DFT results

We ran PBE+D3(BJ) on 6H-carborundum (+3% uniaxial strain along [0001]) and found that its harmonic mean of the directional hole effective masses is 0.692 m_0, its strain energy Es is 14.40 meV atom⁻¹ and its σ_uniaxial (tensile > 0) is 15.30 GPa. When unstrained SiC (6H, P63mc) is measured, the hole mass is 1 m_e (single overall value).

When L12 PtCu3 (+1.2% uniaxial strain along [001]) is calculated with MEAM (force field), the lowest optical-branch frequency at the BZ center (negative for an imaginary mode) is 104.6 cm-1.

When GaAl2As2Sb (No. 119) is calculated with r2SCAN, the harmonic mean of the directional hole effective masses is 0.196 m_0.

When elemental tantalum (No. 229) is calculated with PBEsol, the volume per atom is 17.7 Å3/atom. Experiment gives Ta (Im-3m) a volume of 18.01 Å³/atom (diffraction).

When B3N2As (No. 119) is calculated with LDA, the harmonic mean of the directional hole effective masses is 0.409 m_0.

We ran PBEsol on potassium metatantalate (No. 221) (+0.75% biaxial strain in the (001) plane) and found that its volumetric mass density is 6.920 g/cm³, its average nearest-neighbor distance is 2.166 Å, its min. Ta–1NN distance is 1.990 Å, its maximum first-shell bond length around tantalum is 2.010 Å and its ε⊥ (normal to the (001) plane) is -0.252 %. Measurements on unstrained KTaO3 (cubic perovskite, Pm-3m) find a density of 7.012 g/cm³.

We ran r2SCAN on L12 ZrAl3 (Pm-3m) and found that its electronic DOS in a window of about ±0.2 eV centered on the Fermi energy is 0.424 states/eV per atom, its modulus of rigidity (Hill average) is 74.29 GPa, its modulus of elasticity (Hill average) is 182.3 GPa, its C11 is 196.7 GPa, its C12 is 68.58 GPa and its C44 is 82.03 GPa. As measured, ZrAl3 (I4/mmm) has a Young's modulus of 200 GPa (295 K, Berkovich nanoindentation).

We ran GFN1-xTB (tight binding) on CuAu-I GaAlAs2 and found that its volume per atom is 22.8 Å3/atom.